At the r2SCAN+rVV10 level, MoTe2 (Pa-3) shows a density of states N(E) averaged over approximately EF ± 0.4 eV of 0.282 states/eV per atom, a spin polarization near the Fermi level of -84.69 % and a largest on-site spin moment of 2.153 μ_B. At the PET-OMAD-S (machine-learned potential) level, SnPb3S2Se2 (Pmmm) (-3% [100] uniaxial strain, lateral dimensions fixed) shows a total energy per atom referenced to zero strain of 6.687 meV per atom and a tension-positive uniaxial stress of -2.763 GPa. According to DFT (LDA), GeGa2Te4 (R-3m) has a compression modulus of 40 GPa. According to EAM (force field), hcp Pt (P6_3/mmc) has a G_Hill of 60.54 GPa, a modulus of elasticity (Hill average) of 168.9 GPa, a c11 of 390.1 GPa, a c12 of 248.2 GPa, a c13 of 200.6 GPa and a c33 of 352.2 GPa. In experiments on Pt (fcc, Fm-3m), the Young's modulus is 170 GPa (293 K). In experiments on Pt (phase not stated), the shear modulus is 61 GPa (78 K, wire, torsional oscillation). At the DFT (PBE) level, In3GaSc2N6 (Cm) (remark: doubtful) shows a direction-averaged hole mass mh (harmonic mean) of 0.514 mₑ. According to PET-OMat-S (machine-learned potential), WZrC (P3m1) (keeping the TiWC lattice) has a G_Hill of 110.7 GPa, a modulus of elasticity (Hill average) of 301.7 GPa, a c11 of 575.5 GPa, a c12 of 235.4 GPa, a c13 of 269.0 GPa and a c33 of 594.8 GPa. According to DFT (PBE), Ge3C (P3m1) has a formation energy per atom of 0.57 eV/atom. At the PW91 level, rock-salt InAs (Fm-3m) shows a density of states N(E) averaged over approximately EF ± 0.2 eV of 0.621 states/eV per atom, a mean Fermi velocity ⟨vF⟩ of 7.726 10⁵ m/s, a G_Hill of 26.37 GPa, a modulus of elasticity (Hill average) of 69.25 GPa, a c11 of 131.2 GPa and a c12 of 26.97 GPa. Experimentally, InAs (F-43m) has a shear modulus of 30.5 GPa (isotropic average) and a Young's modulus of 76 GPa (polycrystal). At the DFT (LDA) level, nitratine (NaNO3) (R-3c) (+0.75% shear strain between [0001] and [11-20]) shows a me* of 2.27 mₑ. According to DFT (PBE), In2AsSb (P-4m2) (-2.25% biaxial strain in the (100) plane) has a total energy per atom referenced to zero strain of 8.810 meV per atom and an average of the two in-plane principal stresses (tension taken as positive) of -1.943 GPa. According to DFT (PBEsol), Mn2CaAs2 (P-3m1) (under biaxial strain of +1% in the (0001) plane) has a calculated E_gap of 0.00 eV. According to DFT (LDA), Li2H6SeSO10 (P1) (under biaxial strain of +1.6% in the (010) plane) has a calculated min. direct gap of 3.939 eV. According to PET-MAD-S 1.6 (machine-learned potential), Li2AgSb (Cmcm) (+0.8% biaxial strain in the (001) plane) (remark: without LO-TO splitting) has a maximum zone-center phonon frequency (no LO-TO splitting) of 337 cm-1. According to DFT (PBEsol), CdAs2O6 (P-31m) has a volume per atom of 11.2 Å³/atom. Experimentally, it has a volume of 10.91 Å³/atom (293 K, diffraction). At the revPBE level, Hf2Ni (Fm-3m) shows a density of states N(E) averaged over approximately EF ± 0.2 eV of 1.536 states/eV per atom. According to DFT (PBEsol), Sn2GeSeTe2 (P-3m1) (under biaxial strain of -1.6% in the (0001) plane) (remark: doubtful) has a total energy per atom referenced to zero strain of 3.326 meV per atom. According to HSE06@PBE, ordered Mg0.25Hg0.25Zn0.5S (P3m1) (P3m1 ordering, 10% unlike pairs) has a calculated E_gap of 1.45 eV. According to DFT (PBE), ordered MnSe0.25Te0.75 (P-6m2) has a volume per atom of 22.4 Å³/atom. At the DFT (PBE) level, Ba2SrSn3O9 (P-3m1) (on the lattice of Ba2SrTi3O9) shows a me* of 0.21 mₑ. According to DFT (PBE), a two-dimensional crystal of ordered SiAs0.5P0.5 (biaxial strain ε∥ = +1%) has a mean distance to the closest neighbouring atom of 2.321 Å, an out-of-plane distance between the outermost atoms of 4.750 Å, a smallest first-neighbour distance of silicon of 2.276 Å and a longest Si bond length in the first coordination shell of 2.444 Å. According to MACE-MPA-0 (machine-learned potential), TiSn2SiO8 (C2/m) has a minimum optical phonon frequency ω_min at the Γ point (imaginary modes negative) of 82.93 cm-1. At the PBE+D3(BJ) level, ordered W0.75Mo0.25Se2 (P-6m2) (under biaxial strain of -2% in the (0001) plane) shows a total energy per atom referenced to zero strain of 12.12 meV per atom and an average of the two in-plane principal stresses (tension taken as positive) of -4.978 GPa. According to AM05, CdZnF4 (Cmmm) (-3% uniaxial strain along [100]) has a calculated min. direct gap of 3.259 eV. According to DFT (PBE), Pd3Pt2Mn5 (P2/m) has a unit-cell parameter a of 6.873 Å, a b of 2.976 Å, a c lattice constant of 7.455 Å, a density ρ of 10.78 g/cm³, a mean distance to the closest neighbouring atom of 2.704 Å and an angle between the a and c axes of the conventional cell of 96.26 deg.